Formula & Symmetry & Case & Functional & Remark & Result & measured \\
\hline
Sc$_{2}$PdPtZn & Cm & - & HISS & - & average DOS within approximately ±0.4 eV of the Fermi level 0.440 states/eV per atom; excess enthalpy over a mechanical mixture of Immm Sc$_{2}$Pd$_{2}$Zn and Immm Sc$_{2}$Pt$_{2}$Zn -8.941 meV/atom & - \\
PdPt$_{3}$Ag$_{2}$Ga$_{2}$ & I4mm & - & DFT (PBEsol) & - & average DOS within approximately ±0.4 eV of the Fermi level 0.257 states/eV per atom; arithmetic mean of the Voigt and Reuss shear moduli 58.40 GPa; modulus of elasticity (Hill average) 158.3 GPa; max. Γ phonon freq. (computed cell) 228.5 cm-1; excess enthalpy over a mechanical mixture of P4/mmm Pt$_{2}$AgGa and P4/mmm Pd$_{2}$AgGa -4.503 meV/atom; Poisson's ratio (Voigt–Reuss–Hill average) 0.355 & - \\
W4CuAgAl6 & C2/m & - & r2SCAN meta-GGA & - & average DOS within approximately ±0.4 eV of the Fermi level 0.478 states/eV per atom & - \\
Au$_{4}$Pb$_{4}$Bi$_{3}$Sb & P$\bar{4}$3m & - & DFT (PBEsol) & doubtful & average DOS within approximately ±0.4 eV of the Fermi level 0.358 states/eV per atom & - \\
ZnPbAsSb & Cc & - & r2SCAN+rVV10 & - & average DOS within approximately ±0.4 eV of the Fermi level 0.111 states/eV per atom & - \\
CaCuZn$_{2}$Sn & Fmm2 & - & DFT-LDA & - & average DOS within approximately ±0.4 eV of the Fermi level 0.443 states/eV per atom & - \\
LaIrGe & P4/nmm & - & DFT (PBEsol) & - & average DOS within approximately ±0.4 eV of the Fermi level 0.709 states/eV per atom; max. Γ phonon freq. (computed cell) 225.9 cm-1 & - \\
Co$_{3}$NiAl$_{8}$ & Pm$\bar{3}$m & - & DFT (PBEsol) & - & average DOS within approximately ±0.4 eV of the Fermi level 0.575 states/eV per atom; max. Γ phonon freq. (computed cell) 342.3 cm-1; excess enthalpy over a mechanical mixture of Fm$\bar{3}$m CoAl$_{2}$ and Fm$\bar{3}$m NiAl$_{2}$ 0.377 meV/atom & - \\
BaSrCuO2Se & I4/mmm & - & r2SCAN+SOC & - & average DOS within approximately ±0.4 eV of the Fermi level 0.308 states/eV per atom & - \\
V$_{2}$MoMn & P4/mmm & - & r2SCAN meta-GGA & - & average DOS within approximately ±0.4 eV of the Fermi level 0.631 states/eV per atom; max. Γ phonon freq. (computed cell) 345.9 cm-1 & - \\
Re$_{2}$S$_{2}$TeSe & Imm2 & - & vdW-DF3-opt1 & - & average DOS within approximately ±0.4 eV of the Fermi level 0.207 states/eV per atom; excess enthalpy over a mechanical mixture of F$\bar{4}$3m ReSTe and F$\bar{4}$3m ReSSe 12.60 meV/atom & - \\
TaSi$_{5}$Mo$_{2}$Ru$_{4}$ & I4/mmm & - & r2SCAN+SOC & - & average DOS within approximately ±0.4 eV of the Fermi level 0.451 states/eV per atom & - \\
WSO$_{2}$ & Cmmm & - & HSE06 hybrid DFT & - & average DOS within approximately ±0.4 eV of the Fermi level 0.198 states/eV per atom & - \\
AgInSeS & Pm & - & MS0 & - & average DOS within approximately ±0.4 eV of the Fermi level 0.071 states/eV per atom; excess enthalpy over a mechanical mixture of Pmn21 AgInS$_{2}$ and Pmn21 AgInSe$_{2}$ 4.109 meV/atom & - \\
ZrMoSe$_{4}$ & Pmmn & - & vdW-DF2 & - & average DOS within approximately ±0.4 eV of the Fermi level 0.613 states/eV per atom & - \\
Fe$_{6}$Ni$_{3}$SiGe$_{2}$ & Imm2 & - & MS1 & - & average DOS within approximately ±0.4 eV of the Fermi level 0.490 states/eV per atom; spin polarization ratio near the Fermi energy -17.91 %; largest single-site spin moment (m$_{max}$) 2.818 μB & - \\
W$_{3}$TiSi$_{8}$ & P4/mmm & - & AM05 & - & average DOS within approximately ±0.4 eV of the Fermi level 0.223 states/eV per atom & - \\
Ta$_{4}$NbV$_{2}$ & Cmmm & - & BLYP & - & average DOS within approximately ±0.4 eV of the Fermi level 1.044 states/eV per atom & - \\
TiNb$_{3}$S$_{5}$Se$_{3}$ & P3m1 & - & HSE06 hybrid DFT & - & average DOS within approximately ±0.4 eV of the Fermi level 0.418 states/eV per atom & - \\
Ca$_{5}$Cu & P4/mmm & - & r2SCAN meta-GGA & - & average DOS within approximately ±0.4 eV of the Fermi level 0.982 states/eV per atom; max. Γ phonon freq. (computed cell) 184.7 cm-1 & - \\
ThCr2Si2-type GdIr$_{2}$Si$_{2}$ & - & -1% (001) biaxial strain & LDA+U & - & average DOS within approximately ±0.4 eV of the Fermi level 0.346 states/eV per atom; largest single-site spin moment (m$_{max}$) 6.936 μB & - \\
Zr6CN5 & P-3m1 & on the lattice of Ti6CN5 & DFT-LDA & - & average DOS within approximately ±0.4 eV of the Fermi level 0.239 states/eV per atom & - \\
Fe$_{3}$GaSb$_{2}$ & P6/mmm & - & r2SCAN meta-GGA & - & average DOS within approximately ±0.4 eV of the Fermi level 0.616 states/eV per atom; max. Γ phonon freq. (computed cell) 234.9 cm-1; largest single-site spin moment (m$_{max}$) 2.639 μB & - \\
FeO & Cmc21 & on the lattice of CoO & SCAN+rVV10 & - & average DOS within approximately ±0.4 eV of the Fermi level 0.683 states/eV per atom; largest single-site spin moment (m$_{max}$) 3.565 μB & FeO (Fm-3m): ordered moment = 4.03 μB (for Fe, for the composition Fe₀.₉₉O, at 8 K, by neutron diffraction, on a powder) \\